Simulation summary

[r2SCAN+rVV10] AgZn2InTe4 (I-42m): A({001})/A_total from the Wulff construction = 4.1 %
[DFT (r2SCAN)] Ca4Mn2O7 (Cmce), interstitial O: O binding energy (one added atom) = 2.42 eV, ΔV on adding one O atom = 0.2 Å^3, Δμ_tot of the cell upon incorporation of a single O atom = 0.00 μB, magnitude of the volume change on inserting one O atom = 0.17 Å^3
[G0W0 with spin-orbit coupling] Mg5Se4S (Immm): calculated VBM–CBM gap = 3.56 eV
[r2SCAN+rVV10] Sc2Ta3Ge4 (P2_1/c, #14): ρ = 9.86 g/cc, E_hull (compound itself excluded from the hull) = -64 meV per atom, atomisation energy per atom = 6.20 eV per atom, total density of states (TDOS) at EF = 0.38 per eV per atom
[r2SCAN+rVV10] Sc2CuSe (Cmcm, #63): bulk modulus = 92 GPa
[r2SCAN+rVV10] AlHf4N3 (P6_3/mmc, #194), (10-11)-oriented surface: surface formation energy = 2.43 J m-2
[r2SCAN+rVV10] K2CdSiS4 (C2), (100) surface (remark: the crystal distorts in a learned potential): electron affinity (semilocal DFT) = 2.98 eV, ionization energy (IE) calculated with a semilocal XC functional = 6.22 eV
[an optimally tuned hybrid (PBE-based)] RuSbS (P21/c): tuned short-range Hartree–Fock exchange fraction = 3.9 %, Wannier spread Ω of the orbital used for tuning = 2.57 Å²
[DFT (r2SCAN)] HoZn2 (Imma, #74): E_form = -0.46 eV per atom
[DFT (r2SCAN)] Sr3Ge2N2 (P2_1/m, #11): bulk modulus = 55 GPa
[r2SCAN+rVV10] Li2Ga7 (C2/m): V/N = 18.6 A^3/atom
[r2SCAN+rVV10] Bi24MoSb7Te48 (Cm, #8): bulk modulus = 26 GPa
[BEEF-vdW, on RPBE's structures] Hf3ZrO (Cm, #8), (001)-oriented surface: BEEF-vdW hydrogen adsorption energy E_ads = -1.15 eV
[DFT (PBEsol)] rocksalt LaSb (Fm-3m, #225): ρ = 6.44 g/cc, E_hull (compound itself excluded from the hull) = -179 meV per atom, total density of states (TDOS) at EF = 0.13 per eV per atom
[r2SCAN+rVV10] PdSnSe3 (C2/m, #12), (001)-oriented surface: surface formation energy = 0.17 J m-2
[an estimate of Ce³⁺'s light (PBEsol ΔSCF and a learned potential's force constants)] La2SiO4Se (Pbcm, #57): estimated ΔE_Stokes(Ce³⁺) = 0.17 eV, estimated spectral width of each of the two luminescence bands of trivalent cerium at 300 K = 169 meV
[DFT (PBEsol)] Nb12InSn3 (Pmmm), (011) surface: surface formation energy = 2.13 J m-2
[RPBE] CaCu5-type ThFe5, (0001)-oriented surface, slab: large: Ead of O using RPBE = -1.362 eV
[DFT (r2SCAN)] ZrPt8 (I4/mmm, #139): calculated VBM–CBM gap = 0.00 eV
[HSE06 with spin-orbit coupling where it matters, at 300 K] CuHgInTe3 (Cc), carriers: holes: valence-band DOS effective mass md* from HSE06 = 0.38 m₀
[DFT (r2SCAN)] Cd2Sn3O8 (C2/m): elastic shear modulus = 36 GPa, Young's modulus E = 98 GPa
[DFT (r2SCAN)] ordered PbZr0.625Ti0.375O3 (Pm, #6): V/N = 14.0 A^3/atom
[G0W0 from r2SCAN] cassiterite (SnO2), start: r²SCAN: min. Eg^dir (G0W0, r2SCAN start) = 3.48 eV, lowest direct bandgap relative to the fundamental bandgap (one-shot GW from r2SCAN) = 0.00 eV [expt.: band gap 3.6 eV (n-type)]
[r2SCAN linear response] YMn2B6 (Immm), transition: Néel: mean-field T_N from linear-response exchange constants = 1172 K, Weiss constant θ from linear-response Jij = 426 K, spin-wave bandwidth (linear response) = 525 meV, magnon velocity from linear response = 69.6 km s⁻¹
[r2SCANh] Hg2ZnTe3 (Cc): calculated minimum direct energy gap = 0.66 eV, ρ = 7.19 g/cc, E_hull (compound itself excluded from the hull) = 5 meV per atom
[DFT (r2SCAN)] TbAl2Si2 (P-3m1, #164), (10-11)-oriented surface: surface formation energy = 0.87 J m-2
[DFT (r2SCAN)] Ba3PbO4 (Pmn2_1, #31): V/N = 20.7 A^3/atom
[r2SCANh] Cu8Ga7SiO16 (C2/m, #12): V/N = 10.7 A^3/atom
[r2SCAN+U] Y3MoO6 (R-3, #148): ρ = 5.35 g/cc, E_hull (compound itself excluded from the hull) = -6 meV per atom
[DFT (r2SCAN)] Ti5TaC5 (C2/m, #12), (20-1)-oriented surface: surface formation energy = 2.05 J m-2
[hybrid DFT (HSE06)] NaMnVO4 (Pnma, #62): calculated VBM–CBM gap = 3.27 eV
[DFT (r2SCAN)] Ho5Ni2Bi (I4/mcm, #140), (001)-oriented surface (remark: on the Ho side of (001), C next to Ho, H to Ho and Ni): r2SCAN activation energy for dissociation of adsorbed CH4 = 0.86 eV, kinetic barrier to dissociative adsorption of CH4 gas with the r2SCAN meta-GGA = 0.765 eV, DFT-r2SCAN energy of side-by-side CH4 dissociation products = -0.77 eV, r2SCAN transition-state energy for CH4 dissociation = 0.77 eV